Simulation summary

DFT (PBEsol) predicts that K4P3Br3 in Cm has a theoretical band gap of 1.88 eV.
vdW-DF-cx gives CuAuGe2 in P-3m1 a theoretical band gap of 0.00 eV.
B3LYP predicts that Ti2SnBaO6 in Amm2 has a theoretical band gap of 2.70 eV.
optB88-vdW predicts that ordered In2S1.5Se1.5 in P2/m (+1.5% isotropic strain within the (001) plane) (remark: doubtful: the gap is so narrow that the bands may be crossed or inverted) has a theoretical band gap of 0.12 eV.
DFT (PBEsol) predicts that ScInGa2O6 in R3 (+3% shear strain between [1-100] and [11-20]) has a theoretical band gap of 2.74 eV.
HSEsol gives potassium hexafluorotitanate(IV) (K2TiF6) in P-3m1 (strained +3% in shear between [11-20] and [1-100]) a theoretical band gap of 7.10 eV.
HSE06@PBE gives MgZn4O5 in Cm a theoretical band gap of 2.78 eV. Experimentally, Mg0.2Zn0.8O (wurtzite, P63mc) has a band gap of 3.58 eV (film, 300 K, UV-Vis transmittance and reflectance).
DFT (PBEsol) gives Pd6FeMn in Fm-3m (cell parameters taken from MnFeNi6) a theoretical band gap of 0.00 eV.